Simulation summary

1. Ni4AgSb in C2/m: MACE-MPA-0 (machine-learned potential) ΔHf 0.05 eV per atom
2. SnGeSSe in R3m: MACE-MPA-0 (machine-learned potential) elastic stiffness c44 16.60 GPa, Poisson's ratio (Voigt–Reuss–Hill average) 0.311, longitudinal sound speed in the polycrystalline material 3.100 km s⁻¹, transverse sound velocity vt of the polycrystalline aggregate 1.623 km s⁻¹, ΘD (elastic) 185.8 K
3. HfWSSe3 in P3m1: HSE06 hybrid DFT (remark: doubtful: it includes the strain energy of another functional's geometry) ΔHf -0.96 eV per atom
4. MgCd2Zn2Se5 in R3m, keeping the MgCd2Zn2S5 lattice: DFT (PBEsol) computed band gap 1.22 eV
5. TiHf2O6 in P-31m: HSE06 hybrid DFT computed band gap 3.82 eV
6. CoNi3Cu2Sn2 in Fmmm: DFT (PBEsol) longitudinal sound speed in the polycrystalline material 5.335 km s⁻¹, transverse sound velocity vt of the polycrystalline aggregate 2.785 km s⁻¹, ΘD (elastic) 397.3 K
7. InAl3P3Sb in P3m1: rev-vdW-DF2 (remark: without LO-TO splitting) highest optical phonon frequency at Γ 438 cm^-1
8. Sc2AsPO6 in R3m: optB88-vdW atomic volume 14.5 Å^3/atom
9. B3As2Sb in I-4m2, sheared by +6.75% between the [001] and [110] axes: PET-OMAD-S (machine-learned potential) Tr(κL)/3 at 300 K 199.5 W m⁻¹ K⁻¹, lattice thermal conductivity perpendicular to the c axis at 300 K 233.5 W m⁻¹ K⁻¹, κl,avg (300 K, no isotope scattering) 221.7 W m⁻¹ K⁻¹
10. SrCoO6Br in P312, +1% uniaxial strain parallel to [0001]: r2SCAN meta-GGA computed smallest valence-to-conduction band gap at the same k-point 1.501 eV
11. Pb3SiGe4 in R3m: optB88-vdW electronic density of states near the Fermi level (within about 0.2 eV) 0.319 states/eV per atom
12. Nb2IrPt5 in I4/mmm, uniaxial ε_[100] = -3%, ε⊥ = 0: HSE06 hybrid DFT electronic density of states near the Fermi level (within about 0.2 eV) 0.670 states/eV per atom, strain energy 22.28 meV per atom, stress along the uniaxial loading direction (positive for tension) -16.66 GPa
13. Y6C3Se2S in C2/m, (001)-plane biaxial strain: +1%: r2SCAN meta-GGA computed band gap 0.17 eV
14. Mn2RhB2 in Cmmm, sheared by +3% between the [010] and [001] axes: r2SCAN meta-GGA average nearest-neighbor distance ⟨dNN⟩ 2.049 Å, shortest Rh nearest-neighbour distance 2.253 Å, distance from rhodium to the furthest atom in its first coordination sphere 2.253 Å
15. BaPdSiGe2 in I4mm, (100)-plane biaxial strain: +2%: HSE06 hybrid DFT electronic density of states near the Fermi level (within about 0.2 eV) 0.322 states/eV per atom, strain energy 6.113 meV per atom, mean in-plane normal stress in the tension-positive convention 2.328 GPa
16. Mo2Co in I4/mcm: r2SCAN meta-GGA ΔHf 0.12 eV per atom
17. SrIn2O4 (strontium indate) in P21: DFT (PBEsol) total (electronic + ionic) dielectric constant 12.9; vs experiment: SrIn2O4 (Pnma): static permittivity = 11.2 (polycrystal, infrared reflectivity)
18. CsAlC2S2O4 in P-1: HSE06 hybrid DFT ΔHf -1.37 eV per atom
19. In2AlGaO4 in C2: MACE-MPA-0 (machine-learned potential) frequency of the lowest Γ-point optical mode (negative values denote imaginary frequencies) 42.31 cm^-1
20. In4As2NP in Cm, +3% uniaxial strain along [001]: DFT (PBEsol) atomic volume 24.1 Å^3/atom
21. ordered ZnSe0.5S0.5 in Cm: Stillinger-Weber (force field) atomic volume 21.5 Å^3/atom
22. TaGe in P3m1: HSE06 hybrid DFT computed band gap 0.00 eV
23. In2AlP2As in I-4m2: SCAN me* 0.10 mₑ
24. CoNiGeSi3 in R3m, +1.6% uniaxial strain along [0001]: DFT-LDA electronic density of states near the Fermi level (within about 0.2 eV) 0.192 states/eV per atom
25. ZrMoN2 in P-6: DFT (PBEsol) ΔHf -1.18 eV per atom
26. Ag4Si in Im-3m: DFT (PBEsol) bulk modulus 88 GPa
27. RuIrNi2Si8 in P4/mmm: DFT (PBEsol) electrical resistivity at 300 K 24.4 micro-ohm cm
28. FeCo2Al4 in I4/mmm: MACE-MPA-0 (machine-learned potential) polycrystalline shear modulus in the Voigt-Reuss-Hill approximation 92.01 GPa, VRH Young's modulus 229.1 GPa, elastic stiffness c11 260.9 GPa, elastic stiffness c12 96.07 GPa, elastic stiffness c13 98.31 GPa, elastic stiffness c33 240.9 GPa
29. MgCdSi2P4 in I-4: PET-MAD-S 1.6 (machine-learned potential) atomic volume 21.1 Å^3/atom
30. InAlAsBi in P2221, keeping the InAlAsSb lattice: r2SCAN meta-GGA (remark: without LO-TO splitting) highest optical phonon frequency at Γ 337 cm^-1
31. LiLuNiSn in F-43m: HISS+SOC computed band gap 0.50 eV
32. PdAuAgIn in I-4m2, (100) biaxial strain, ε∥ = -3.6%, ε⊥ = 0: HISS computed band gap 0.00 eV